| formula | symmetry | case | method | remark | E$_{form}$ [eV atom⁻¹] | observed |
|---|---|---|---|---|---|---|
| D023 ZrAl$_{3}$ | I4/mmm | - | PET-OMat-S (machine-learned potential) | - | -0.47 | formation enthalpy = -196 kJ/mol (Knudsen effusion) |
| Hf$_{2}$CoNi intermetallic | Amm2 | - | OFR2 | doubtful: it includes the strain energy of another functional's geometry | -0.47 | - |
| YSiGe | P6/mmm | 1 + 1 superlattice | DFT-LDA | - | -0.59 | - |
| Au$_{2}$Ga intermetallic | I4/mmm | - | GGA-PBEsol | - | -0.13 | - |
| ordered Ta$_{0.5}$Nb$_{0.5}$Te$_{2}$ | P3m1 | 2 + 2 superlattice | r²SCAN+D3(BJ)-ATM | doubtful: it includes the strain energy of another functional's geometry | -0.46 | - |
| Ca$_{6}$SnGeO$_{2}$ | P4/mmm | 1 + 1 superlattice | SevenNet-l3i5+D3(BJ) (machine-learned potential) | - | -1.71 | - |
| Ag2GeSTe2 | Cmc21 | - | HSE | - | -0.17 | - |
| hafnium tantalum silicide HfTaSi | Ima2 | - | r²SCAN+SOC | doubtful: it includes the strain energy of another functional's geometry | -0.69 | - |
| kotulskite (PdTe) | P6$_{3}$/mmc | - | SevenNet-l3i5 (machine-learned potential) | - | -0.37 | formation enthalpy = -9 kcal/mol (298 K) |
| gallium bismuth sulfide GaBiS | C2/m | - | DFT-LDA | doubtful: it includes the strain energy of another functional's geometry | -0.37 | - |
| CaMgPN$_{3}$ | Cm | 1 + 1 superlattice | PBEsol+D3(BJ) | doubtful: it includes the strain energy of another functional's geometry | -1.11 | - |
| Hf$_{3}$Ti$_{3}$Te$_{4}$Se$_{2}$ | R32 | 1 + 1 superlattice | optB88-vdW | doubtful: it includes the strain energy of another functional's geometry | -0.73 | - |
| Mo2RhCo | P4/mmm | - | HSE | - | 0.14 | - |
| 2H-TaS2 | P63/mmc | - | DFT-LDA | doubtful: it includes the strain energy of another functional's geometry | -1.21 | formation enthalpy = -354 kJ/mol (powder, Kubaschewski's thermochemical tables) |
| Zr$_{8}$Rh$_{2}$FeNi intermetallic | P422 | 1 + 1 superlattice | PET-OMat-S (machine-learned potential) | - | -0.40 | - |
| tetragonal LaVO$_{4}$ | I4$_{1}$/amd | - | SCAN+rVV10 | doubtful: it includes the strain energy of another functional's geometry | -3.39 | - |
| manganese sulfide MnS$_{2}$ | P6$_{3}$/mmc | - | rev-vdW-DF2 | - | -0.63 | MnS2 (hauserite, Pa-3): formation enthalpy = -223.8 kJ/mol, or -0.7732 eV/atom (298.15 K) |
| palladium platinum germanide PdPtGe | P6$_{3}$mc | - | OFR2 | doubtful: it includes the strain energy of another functional's geometry | -0.45 | - |
| TiTaRuNi$_{3}$ intermetallic | R3m | - | r²SCAN | - | -0.26 | - |
| barium strontium indium phosphide BaSr$_{3}$In$_{4}$P$_{4}$ | I4mm | - | r²SCAN | - | -0.86 | - |
| Rh$_{2}$PtTi$_{4}$ intermetallic | R$\bar{3}$m | - | MS2 | doubtful: it includes the strain energy of another functional's geometry | -0.59 | - |
| hafnium niobium silicide HfNbSi | Ima2 | - | TM | doubtful: it includes the strain energy of another functional's geometry | -0.80 | - |
| HfZrSiGeSe$_{8}$ | I$\bar{4}$ | 1 + 1 superlattice | r²SCAN | - | -0.75 | - |
| Sn$_{2}$Ge$_{2}$SPoTe$_{2}$ | Cmm2 | 2 + 2 superlattice | HSE | doubtful: it includes the strain energy of another functional's geometry | -0.11 | - |